At the LDA level, MnNiCl2I2 in Cm shows a largest atomic spin magnetic moment of 4.350 μB.

At the PBEsol level, ordered Ge₀.₁₂₅Si₀.₈₇₅ in Pmm2, No. 25 (P = 4 GPa) shows a longest Ge bond length in the first coordination shell of 2.363 Å and a relative change in volume ΔV/V_0 of -3.955 %.

According to SevenNet-l3i5 (machine-learned potential), Hf₄CrN₅ in I4/m, No. 87 has a wavenumber of the lowest-lying optical phonon at the Brillouin zone centre (negative if imaginary) of -98.18 cm⁻¹.

According to MACE-MPA-0 (machine-learned potential), YSc₂InN₄ in Pmmm, No. 47 (under biaxial strain of +1% in the (100) plane) has a volume of 12.9 Å^3/atom.

According to PBEsol, cubic CsPbBr₃ (uniaxial [110] strain of -3%) has a D_calc of 4.811 g/cm3, an average nearest-neighbour interatomic distance of 3.144 Å, a minimum distance from Br to its nearest neighbors of 2.922 Å, a longest Br bond length in the first coordination shell of 2.934 Å and an average lateral strain of 1.183 %. Experiment gives unstrained CsPbBr3 (orthorhombic, Pnma) a density of 4.86 g/cm³.

According to PBEsol, Hg₂Cd₄Se₃Te₃ in P3m1, No. 156 (keeping the Hg₂Zn₄Se₃Te₃ lattice) has a computed band gap of 0.00 eV.

At the PBEsol level, SnSi₅C₆ in Cm, No. 8 (under biaxial strain of -2.4% in the (001) plane) shows a hole conductivity effective mass (directional harmonic mean) of 0.748 m0, a total energy per atom referenced to zero strain of 19.35 meV atom⁻¹ and a mean in-plane stress (negative in compression) of -11.73 GPa.

At the PBEsol level, ordered Sn₀.₅Si₀.₅C in P6₃mc, No. 186 (under biaxial strain of -2.4% in the (0001) plane) shows a total energy per atom referenced to zero strain of 20.48 meV atom⁻¹ and a mean in-plane stress (negative in compression) of -10.87 GPa.

At the PBEsol level, Ga₄PbSi in R3m, No. 160 shows a D_calc of 6.852 g/cm3, an average nearest-neighbour interatomic distance of 2.682 Å, a unit-cell parameter a of 3.896 Å, a lattice parameter c of 28.44 Å and a Ga-site bond distance averaged over the first neighbor shell of 2.830 Å.

At the PBEsol level, rock-salt ZrN (P = 5 GPa) shows a volume of 11.6 Å^3/atom. In the lab, ZrN (Fm-3m) at ambient pressure shows a volume of 11.99 Å³/atom (diffraction).

At the PET-OMAD-S (machine-learned potential) level, W₂TeO₉ in Cmmm, No. 65 shows a G_H of 103.6 GPa and an E_Hill of 255.0 GPa.

According to r2SCAN, ordered InTe₀.₅Se₀.₅ in P3m1, No. 156 has a hole conductivity effective mass (directional harmonic mean) of 0.170 m0.

At the PBE level, ZrVHg in I4mm shows a density of states within about 0.2 eV of the Fermi energy of 1.061 states/eV per atom and a mean Fermi speed of 2.772 10⁵ m/s.

According to PW91, Ga₃AlP₂Sb₂ in P3m1, No. 156 (keeping the Ga₃AlP₂As₂ lattice) has a density of states within about 0.2 eV of the Fermi energy of 0.083 states/eV per atom.

At the HSE06@PBE level, Al2SeS in Pmn21 shows a computed E_g (direct) of 2.447 eV.

At the r2SCAN level, cubic CaTiO₃ shows a volume of 11.5 Å^3/atom. Experiment gives CaTiO3 (Pnma) a volume of 11.17 Å³/atom (298 K, diffraction).

According to PBE, YSc6N7 in C2/m (-2% biaxial strain in the (010) plane) has a computed band gap of 0.00 eV.

According to PBE, a sheet of GeBi₂Te₄ (biaxially strained in plane by +1.5%) (remark: doubtful) has a conduction band minimum below the vacuum level of 4.52 eV.

At the HSE06@PBE level, NaLiTa₂S₆ in R3, No. 146 shows a computed E_g (direct) of 1.934 eV.

According to PET-OMat-S (machine-learned potential), SrSnS3 in R3m (at 1 GPa) has a volume of 24.0 Å^3/atom.

According to PBEsol, Ta2Nb2CN3 in C2/m has a formation energy per atom of -1.16 eV per atom.

According to LDA, B2 AlRu has a volume of 12.9 Å^3/atom. In the lab, AlRu (Pm-3m) shows a volume of 13.39 Å³/atom (diffraction).

At the WC level, CsKAgInCl₆ in P4₂/mmc, No. 131 (remark: doubtful: it includes the strain energy of another functional's geometry) shows an energy relative to the F4̄3m ordering of -0.783 meV atom⁻¹.

According to PBEsol, Cs₄HfGeCl₁₂ in R3̄m, No. 166 has a B_0 of 11 GPa.

At the PET-OMat-S (machine-learned potential) level, MgCdHF₃ in Cmcm, No. 63 ((001) in-plane biaxial strain of +1.5%, no out-of-plane cell relaxation) shows a total energy per atom referenced to zero strain of 2.643 meV atom⁻¹ and a mean in-plane stress (negative in compression) of 2.096 GPa.

At the PBE level, ZrMoN₂ in R3̄m, No. 166 (P = 10 GPa) shows a volume of 10.7 Å^3/atom.

At the PBEsol level, ordered FeGe₁.₅Si₀.₅ in Fmm2, No. 42 shows a unit-cell parameter a of 4.844 Å, a unit-cell parameter b of 8.128 Å, a lattice parameter c of 8.164 Å, a D_calc of 7.391 g/cm3, an average nearest-neighbour interatomic distance of 2.462 Å and a minimum distance from Ge to its nearest neighbors of 2.478 Å.

At the rSCAN level, LaYGa2O6 in P4/mmm shows a computed E_g (direct) of 3.604 eV.

At the LDA level, ZrTiO4 in Cmmm (remark: doubtful) shows a conduction-band effective mass of 0.87 m0.

According to LDA, a sheet of MoSSe (+6% biaxial strain in its plane) has a computed band gap of 0.42 eV.

According to PW91, In₂B₃PSb₄ in R3m, No. 160 has a density of states within about 0.2 eV of the Fermi energy of 0.359 states/eV per atom.

At the r2SCAN level, YSc₂N₃ in P3̄m1, No. 164 (uniaxial [0001] strain of -2%) shows a total energy per atom referenced to zero strain of 5.859 meV atom⁻¹ and a uniaxial stress σ (positive in tension) of -7.483 GPa.